Within r2SCAN meta-GGA, RhPt2Cu4Ni [I4/mmm] (-1% biaxial strain in the (001) plane) is found to have a N(E) within ~0.2 eV of EF of 1.257 states/eV per atom, an E_strain of 1.253 meV per atom and a mean biaxial stress (tension positive) of -1.736 GPa.
Within WC, cubic NbNi₂ [Fd3̄m] (-0.8% (001) biaxial strain) is found to have a N(E) within ~0.2 eV of EF of 1.680 states/eV per atom.
Within r2SCAN meta-GGA, orthorhombic Fe₂AlB₂ [Cmmm] (+2.4% (001) biaxial strain, out-of-plane dimension fixed) is found to have a N(E) within ~0.2 eV of EF of 0.166 states/eV per atom, a spin polarization near EF of 40.45 % and a largest on-site spin moment of 1.604 μ_B. In the lab, unstrained Fe2AlB2 (orthorhombic Fe2AlB2 type, Cmmm) shows an ordered moment of 1.4 μB (for Fe, neutron powder diffraction).
tetragonal Hf₅Mn₄Co [P4/mmm] was studied in GGA-PBEsol, where its N(E) within ~0.2 eV of EF equals 1.000 states/eV per atom, its spin polarization near EF equals -46.99 % and its largest on-site spin moment equals 0.884 μ_B.
TiRuIr2Si5 [P3m1] (on the lattice of TiRuNi2Si5) was studied in WC, where its N(E) within ~0.2 eV of EF equals 0.499 states/eV per atom.
Within revTPSS, tetragonal Y₂TiIrSi₂ [P4̄m2] is found to have a N(E) within ~0.2 eV of EF of 0.847 states/eV per atom, a spin polarization near EF of -1.50 % and a largest on-site spin moment of 0.224 μ_B.
Within GGA-PBEsol, tetragonal Au₄CuAg₄ [I4̄2m] (same cell size and shape as Au₄CuIn₄) is found to have a N(E) within ~0.2 eV of EF of 0.284 states/eV per atom.
Within optB88-vdW, tetragonal UFeGa₅ [P4/mmm] is found to have a N(E) within ~0.2 eV of EF of 1.048 states/eV per atom and a largest on-site spin moment of 0.001 μ_B.
Within SOGGA11, tetragonal Sc₃ZrNi₂ [P4/mmm] is found to have a N(E) within ~0.2 eV of EF of 1.139 states/eV per atom.
cubic SrGeS₃ [Pm3̄m] was studied in TM, where its N(E) within ~0.2 eV of EF equals 0.454 states/eV per atom.
orthorhombic Nb₄Al [Fmmm] (under uniaxial strain of +0.75% in the [001] direction) was studied in DFT-LDA, where its N(E) within ~0.2 eV of EF equals 0.987 states/eV per atom.
tetragonal Sc₄CoAg₃ [P4/mmm] was studied in GGA-PBEsol, where its N(E) within ~0.2 eV of EF equals 0.864 states/eV per atom, its spin polarization near EF equals -3.19 %, its largest on-site spin moment equals 0.657 μ_B, its magnetocrystalline anisotropy K per atom (K > 0 for an easy axis) equals 0.000 meV per atom, its volumetric magnetocrystalline anisotropy Kmc (positive for easy axis, negative for easy plane) equals -0.002 MJ/m³ and its μ_orb of the most magnetic element equals 0.040 μ_B.